Q: What does HSE give for CaCTeO5 in Pbca?
A: The theoretical energy band gap is 5.5 eV.

Q: What does HSE give for ScCoTe in F-43m, No. 216?
A: The theoretical energy band gap is 1.3 eV.

As measured, Ni2TlS2 (ThCr2Si2-type tetragonal, I4/mmm) has a band gap of 0 eV (metallic, no gap).
Task: estimate the r²SCAN result for Ni2TlS2 in I4/mmm, No. 139 (treated as non-magnetic).
Answer: theoretical energy band gap 0.0 eV

Task: estimate the HSE result for MgCr2S4 in Fd-3m.
Answer: theoretical energy band gap 2.4 eV

Task: estimate the r²SCAN result for CsNaB10O18H4 in Pc, No. 7.
Answer: theoretical energy band gap 6.5 eV

Task: estimate the HSE result for farringtonite Mg3(PO4)2 in P21/c.
Answer: theoretical energy band gap 7.1 eV

Q: What does r²SCAN give for MoW7 in R-3m, No. 166?
A: The theoretical energy band gap is 0.0 eV.

Q: What does HSE give for Cd2OS in I-42d?
A: The theoretical energy band gap is 1.3 eV.

Q: What does HSE give for Li2Ni(CO3)2 in P21/c?
A: The theoretical energy band gap is 5.3 eV.

Task: estimate the HSE result for Cd2Li2O3 in R-3m, No. 166.
Answer: theoretical energy band gap 2.5 eV

Q: What does HSE give for Ga2AlAsS3 in Cm?
A: The theoretical energy band gap is 1.9 eV.

Q: What does r²SCAN give for Mn7Fe in Im-3m?
A: The theoretical energy band gap is 0.0 eV.

Task: estimate the r2SCAN+rVV10 result for Rb2AsCl5 in I4mm, No. 107.
Answer: theoretical energy band gap 3.4 eV

Task: estimate the G0W0 with spin-orbit coupling result for CsTaP2O8 in P-3m1, No. 164.
Answer: theoretical energy band gap 6.2 eV

Task: estimate the GW (G0W0 from r2SCAN) result for calcite-type scandium borate.
Answer: theoretical energy band gap 7.6 eV

Q: What does HSE give for Mg2Cs2Te3 in C2/m, No. 12?
A: The theoretical energy band gap is 2.5 eV.

Task: estimate the HSE result for InMg2CuSe4 in Cm, No. 8.
Answer: theoretical energy band gap 1.0 eV

Experiment gives LaAl2 (Fd-3m) a band gap of 0 eV (a metal, no gap).
Q: What does r²SCAN give for cubic Laves phase lanthanum dialuminide in Fd-3m, No. 227?
A: The theoretical energy band gap is 0.0 eV.

Q: What does r²SCAN give for sulvanite copper niobium sulfide?
A: The theoretical energy band gap is 1.8 eV.

Experiment gives MgY2S4 (phase not stated) a band gap of 2.38 eV (monoclinic).
Task: estimate the HSE result for spinel MgY2S4.
Answer: theoretical energy band gap 2.8 eV

Task: estimate the r2SCAN+U result for iron(II) oxide (FeO) in P-1, No. 2.
Answer: theoretical energy band gap 1.7 eV

Measurements on GaP (P63mc) find a band gap of 2.19 eV (nanostructure, film, 10 K, photoluminescence excitation).
Task: estimate the HSE result for wurtzite gallium phosphide.
Answer: theoretical energy band gap 2.2 eV

Q: What does r²SCAN give for Ga3Co6Mn6Ge in R3m, No. 160?
A: The theoretical energy band gap is 0.0 eV.

Q: What does HSE give for MgCaS2 in R-3m, No. 166?
A: The theoretical energy band gap is 3.8 eV.

Experiment gives CuScS2 (P3m1) a band gap of 2.05 eV (powder, diffuse reflection spectroscopy).
Task: estimate the HSE result for CuScS2 in P3m1.
Answer: theoretical energy band gap 1.9 eV

Task: estimate the GW (G0W0 from r2SCAN) result for K2HgGeTe4 in I-42m.
Answer: theoretical energy band gap 1.2 eV

Task: estimate the r²SCAN result for K2CeTe3O12 in R-3m.
Answer: theoretical energy band gap 2.2 eV

Task: estimate the G0W0 with spin-orbit coupling result for GaAg2BS4 in I-4, No. 82.
Answer: theoretical energy band gap 2.9 eV

Q: What does GW (G0W0 from HSE06) give for Al2AgNaSe4 in I-4, No. 82?
A: The theoretical energy band gap is 3.5 eV.

Q: What does HSE give for K3B6O10Br in R3m?
A: The theoretical energy band gap is 6.7 eV.

Q: What does HSE give for CNS2F5 in P-1, No. 2?
A: The theoretical energy band gap is 4.5 eV.

Task: estimate the r²SCAN result for YCu4In in F-43m.
Answer: theoretical energy band gap 0.0 eV